| compound | space group | system | method | remark | result | experimental value |
|---|---|---|---|---|---|---|
| CdSiP2 | I-42d | -1% biaxial strain in the (100) plane | DFT-LDA | - | calculated E_g 1.14 eV | unstrained CdSiP2 (I-42d): band gap = 2.2 eV |
| PtSnHf2Se8 | P2/m | - | r2SCAN+D3(BJ) | - | lowest optical phonon frequency at Γ (imaginary shown as negative) -57.12 cm⁻¹ | - |
| Gd3As2Bi | P-3m1 | - | MACE-MPA-0 (machine-learned potential) | - | lowest optical phonon frequency at Γ (imaginary shown as negative) 69.63 cm⁻¹ | - |
| GaZn2La3 | Cmmm | - | DFT (PBEsol) | - | lowest optical phonon frequency at Γ (imaginary shown as negative) 20.62 cm⁻¹ | - |
| Be2CdZn2Te5 | R3m | - | r2SCAN meta-GGA | - | lowest optical phonon frequency at Γ (imaginary shown as negative) 28.72 cm⁻¹; average high-frequency dielectric constant 7.418; mean long-wavelength refractive index 2.724 | - |
| GaInV4C2 | P-6m2 | - | HSE03 | - | volume per atom 12.3 Å^3/atom | - |
| Cs2ZnCl3F2 | Amm2 | - | MS-B86bl | doubtful: the cell and its end members may not have kept one structure | ΔE_mix vs. P4/mmm Cs2ZnF5 and P4/mmm Cs2ZnCl5 7.371 meV/atom | - |
| BaIrF6 | R-3m | +0.75% biaxial strain in the (11-20) plane | DFT (PBEsol) | - | electronic density of states near the Fermi level (within about 0.2 eV) 0.935 states/eV per atom; spin polarisation near the Fermi level -98.05 %; largest single-site spin moment (m_max) 0.550 μB; strain-induced change in total energy 0.485 meV/atom; ⟨σ_∥⟩ (tension positive) 0.632 GPa | - |
| Ti2ZrSSe5 | P3m1 | - | r2SCAN+D3(BJ) | - | volume per atom 22.6 Å^3/atom | - |
| InCuSe2 | Pm | P = 0.5 GPa | vdW-DF2 | doubtful: the gap is so narrow that the bands may be crossed or inverted | calculated E_g 0.11 eV | InCuSe2 (I-42d) at ambient pressure: band gap = 1.04 eV (298 K) |
| Th2N2Se | P-3m1 | +2% uniaxial strain along [1-100] | r2SCAN meta-GGA | - | static dielectric constant ε_0 21.8 | - |
| Al4Fe3MnY2C2 | Fmmm | - | r2SCAN meta-GGA | - | polycrystalline longitudinal sound velocity 7.622 km/s; transverse acoustic velocity v_T in polycrystalline form 4.640 km/s; Debye temperature from elastic wave velocities 638.5 K | - |